compound	symmetry	system	experimental value	functional	remark	incompressibility [GPa]
RhPd3	Pm-3m	-	-	SevenNet-l3i5 (machine-learned potential)	-	178
In2Sc3N5	R-3m	-	-	MACE-MPA-0+D3(BJ) (machine-learned potential)	-	192
IrPd3La2Si4	P4mm	-	-	PET-MAD-S 1.6 (machine-learned potential)	-	116
silver chromium disulfide (AgCrS2)	R3m	-	-	GGA-PBE	-	78
Al3Cu	P4/mmm	-	-	GGA-PBEsol	-	106
Ge3Si	P-4m2	-	-	r²SCAN	-	79
TiMoB2	I4_1md	-	-	SevenNet-0 (machine-learned potential)	-	256
Ti3Zr4N7	C2/m	-	-	MACE-MPA-0 (machine-learned potential)	-	251
tungsten carbide (WC)	P6_3mc	-	WC (P-6m2): bulk modulus = 383 GPa (ceramic, hot-pressed, 2.8 wt% W2C, about 1% porosity)	PET-MAD-S 1.6 (machine-learned potential)	-	261
YScGa2N4	P2/m	-	-	LDA	-	215
PtZnAl4	I422	-	-	PET-OMAD-S (machine-learned potential)	-	110
Al4AsSb3	Amm2	-	-	GGA-PBEsol	-	57
Ti3HfSi8	Amm2	-	-	PET-OMAD-S (machine-learned potential)	-	133
AgNaBr2	P4/mmm	-	-	PET-MAD-S 1.6 (machine-learned potential)	-	35
Zn3CuO4	P3m1	-	-	MACE-MPA-0 (machine-learned potential)	-	128
Pb2SeTe	P4/mmm	at 1.5 GPa	-	LDA	-	59
Ti2W2Si3Ge	Pmm2	-	-	PET-OMat-S (machine-learned potential)	-	167
zinc telluride (ZnTe)	R3m	-	ZnTe (F-43m): bulk modulus = 51 GPa	PET-OMat-S (machine-learned potential)	-	41
Al4CaMgO8	F-43m	-	-	GGA-PBEsol	-	179
Zn3Cd3S5Se	Cm	-	-	Stillinger-Weber (force field)	-	70
S2SiO6	P2_1/c	-	-	SevenNet-l3i5 (machine-learned potential)	-	38
Cd6PAs3	R-3m	-	-	PET-OMAD-S (machine-learned potential)	-	59
CdK6Cl8	Fm-3m	-	-	PET-MAD-S 1.6 (machine-learned potential)	-	18
Ga6P3AsSb2	Pm	-	-	SevenNet-0 (machine-learned potential)	-	56
AlIn2P3	P3m1	-	-	PET-OMat-S (machine-learned potential)	-	66
Al2InScO6	R32	R32-ordered, unlike-pair fraction 100%	-	MACE-MPA-0 (machine-learned potential)	-	190
TaSi3Ge4	P-43m	-	-	SevenNet-0 (machine-learned potential)	-	90
fcc Ir	Fm-3m	-	bulk modulus = 370 GPa (polycrystal, 298 K)	SevenNet-l3i5 (machine-learned potential)	-	354
Al5Nb	R-3c	-	-	PET-OMat-S (machine-learned potential)	-	105
β′-ZnAg	-	-	-	LDA	-	129
SnSiGe2	P-4m2	-	-	GGA-PBEsol	doubtful: differences from other cells or methods may come from unequal k-meshes, smearings or other settings	64
Ni3Pd2MnFe2	Pmm2	-	-	PET-OMat-S (machine-learned potential)	not the ground state	159